{"formula": "strontium magnesium oxide (Sr5MgO6)", "sg": "#12", "case": "+3% biaxial strain in the (100) plane", "xc": "RS-DDH", "theoretical lowest direct band-gap energy E_dir [eV]": 5.636}
{"formula": "alpha-GeTe", "case": "-0.5% biaxial strain in the (0001) plane", "xc": "GGA-PBEsol", "theoretical lowest direct band-gap energy E_dir [eV]": 0.516}
{"formula": "fluorite-type SrCl2", "sg": "Fm-3m", "case": "-1.5% biaxial strain in the (001) plane", "xc": "GW (G0W0@PBE)", "theoretical lowest direct band-gap energy E_dir [eV]": 7.956, "observed": "unstrained SrCl2 (Fm-3m): band gap 7.5 eV (Cl K and L2)"}
{"formula": "MgZn5S3Se3", "sg": "#156", "xc": "HSE", "theoretical lowest direct band-gap energy E_dir [eV]": 2.738}
{"formula": "magnesium indium aluminum oxide (MgInAlO4)", "sg": "#160", "case": "+1% uniaxial strain along [0001]", "xc": "vdW-DF-C09", "theoretical lowest direct band-gap energy E_dir [eV]": 2.770}
{"formula": "gallium aluminum antimonide (Ga6AlSb7)", "sg": "#160", "xc": "RS-DDH", "theoretical lowest direct band-gap energy E_dir [eV]": 0.534}
{"formula": "TiSiO4", "sg": "#186", "xc": "HSE", "theoretical lowest direct band-gap energy E_dir [eV]": 5.826}
{"formula": "Ga2AlN3", "sg": "Imm2", "case": "+2% biaxial strain in the (001) plane", "xc": "r²SCAN", "theoretical lowest direct band-gap energy E_dir [eV]": 2.781, "observed": "Ga2AlN3 (alloy, P63mc): band gap 4.09 eV (film, photoluminescence peak)"}
{"formula": "BaLaS2F", "sg": "#129", "xc": "HSE", "theoretical lowest direct band-gap energy E_dir [eV]": 1.327}
{"formula": "Rb2ZrClI3Br2", "sg": "#8", "case": "+2% uniaxial strain along [001]", "xc": "r²SCAN", "theoretical lowest direct band-gap energy E_dir [eV]": 2.309}
{"formula": "La2SeF2Cl2", "sg": "R-3m", "case": "-1.2% uniaxial strain along [1-100]", "xc": "HSE06+D3(BJ)", "theoretical lowest direct band-gap energy E_dir [eV]": 3.617, "strain energy per atom [meV per atom]": 1.073, "axial stress under uniaxial loading (tensile positive) [GPa]": -1.327}
{"formula": "barium platinum oxide (Ba2PtO4)", "sg": "#55", "xc": "TASK", "theoretical lowest direct band-gap energy E_dir [eV]": 1.107}
{"formula": "AlBN2", "sg": "#8", "case": "at 4.5 GPa", "xc": "HSE12", "theoretical lowest direct band-gap energy E_dir [eV]": 5.232}
{"formula": "zinc mercury tungsten oxide (Zn3HgW2O8)", "sg": "#1", "xc": "LC-ωPBE", "theoretical lowest direct band-gap energy E_dir [eV]": 6.441}
{"formula": "lithium cadmium aluminum selenide (LiCd2AlSe4)", "sg": "#82", "case": "at 2 GPa", "xc": "HSE", "theoretical lowest direct band-gap energy E_dir [eV]": 2.811}
{"formula": "potassium platinum selenide (KPt2Se3)", "sg": "#166", "xc": "LDA", "theoretical lowest direct band-gap energy E_dir [eV]": 0.717}
{"formula": "scandium indium gallium nitride (Sc2InGaN4)", "sg": "#10", "case": "+0.8% biaxial strain in the (001) plane", "xc": "DD-r²SCANH", "theoretical lowest direct band-gap energy E_dir [eV]": 3.042}
{"formula": "Ga7P3As2Sb2", "sg": "#160", "xc": "HSE", "theoretical lowest direct band-gap energy E_dir [eV]": 0.314, "reciprocal of the direction-averaged inverse hole effective mass [m0]": 0.187}
{"formula": "Ga2PAs", "sg": "#31", "case": "on the lattice of In2PAs", "xc": "HISS", "theoretical lowest direct band-gap energy E_dir [eV]": 0.367, "observed": "GaP0.5As0.5 (alloy, F-43m): smallest direct gap 2.04 eV (polycrystal, 1e+17 carriers per cm³, 300 K, electroreflectance)"}
{"formula": "Ba2ZnF6", "sg": "P-3m1", "case": "+1.5% uniaxial strain along [0001], other dimensions held", "xc": "HISS", "theoretical lowest direct band-gap energy E_dir [eV]": 9.372}
{"formula": "Ga3PAsSb", "sg": "Cm", "xc": "evGW0@r²SCAN", "theoretical lowest direct band-gap energy E_dir [eV]": 1.441}
{"formula": "magnesium zinc oxide (Mg4ZnO5)", "sg": "#139", "case": "+1.2% biaxial strain in the (001) plane", "xc": "HSE", "theoretical lowest direct band-gap energy E_dir [eV]": 5.375}
{"formula": "strontium magnesium fluoride (SrMgF4)", "sg": "#88", "xc": "r²SCAN", "theoretical lowest direct band-gap energy E_dir [eV]": 7.678}
{"formula": "CaMgPH", "sg": "#129", "xc": "HSE", "theoretical lowest direct band-gap energy E_dir [eV]": 2.213}
{"formula": "As4Se3Te3", "sg": "#8", "case": "on the lattice of Sb4Se3Te3", "xc": "HSE06+D3", "theoretical lowest direct band-gap energy E_dir [eV]": 0.764}
{"formula": "cesium strontium fluoride (Cs2SrF4)", "sg": "#139", "xc": "rev-vdW-DF2", "theoretical lowest direct band-gap energy E_dir [eV]": 5.573}
{"formula": "Ca3SiO5", "sg": "#215", "xc": "GW (G0W0@HSE06)", "theoretical lowest direct band-gap energy E_dir [eV]": 5.819}
{"formula": "Y2SSe2", "sg": "Immm", "case": "-1.5% biaxial strain in the (100) plane", "xc": "DD-r²SCANH", "theoretical lowest direct band-gap energy E_dir [eV]": 2.722}
{"formula": "MgGeF4", "sg": "Amm2", "xc": "HSE", "theoretical lowest direct band-gap energy E_dir [eV]": 5.878}
{"formula": "Pb5Se3Te2", "sg": "#71", "xc": "r²SCAN+rVV10", "theoretical lowest direct band-gap energy E_dir [eV]": 0.591}
{"formula": "scandium zinc tin oxide (Sc2ZnSnO6)", "sg": "#146", "case": "+2% uniaxial strain along [0001], other dimensions held", "xc": "evGW0@r²SCAN", "theoretical lowest direct band-gap energy E_dir [eV]": 5.232}
{"formula": "Li2H4O2BrI", "sg": "Pmm2", "case": "+1% uniaxial strain along [001], other dimensions held", "xc": "HSE", "theoretical lowest direct band-gap energy E_dir [eV]": 4.873}